First-principles data

r2SCAN+SOC run on ZnSnSb2 in I-42d, +0.75% biaxial strain in the (110) plane finished: strain energy per atom = 1.030 meV atom⁻¹, average in-plane normal stress (+ tensile, − compressive) = 0.706 GPa
GGA-PBEsol run on half-Heusler magnesium silver antimonide (remark: doubtful: differences from other cells or methods may come from unequal k-meshes, smearings or other settings) finished: mean linear expansion coefficient α at 300 K = 16.16 10⁻⁶/K, Gruneisen gamma at 300 K = 1.843; vs experiment: linear thermal expansion coefficient 21 10⁻⁶/K (300 to 693 K, high-temperature powder X-ray diffraction)
r2SCAN+SOC run on ZrAuIn in P63mc finished: cell volume per atom = 21 A^3/atom
AM05 run on Co2Cu3Pt in P-6m2, no. 187 finished: net magnetization = 0.6 μ_B/atom
GFN1-xTB (tight binding) run on As5In6N in P31m, no. 157, (10-10) in-plane biaxial strain of +0.5% finished: cell volume per atom = 26 A^3/atom
revTPSS run on In2Pd9Sn in P-3m1, no. 164 finished: electronic DOS in a window of about ±0.4 eV centered on the Fermi energy = 0.697 states/eV per atom
GGA-PBEsol run on BaLa2Ca3 in P4/mmm finished: cell volume per atom = 41 A^3/atom
SevenNet-l3i5 (machine-learned potential) run on As4GeMg2Si in I-4, no. 82 finished: elastic tensor component C44 = 24.81 GPa, Voigt-Reuss-Hill Poisson ratio ν_VRH = 0.351, polycrystalline longitudinal sound velocity = 4.704 km/s, polycrystalline shear wave velocity = 2.251 km/s, ΘD (elastic) = 258.1 K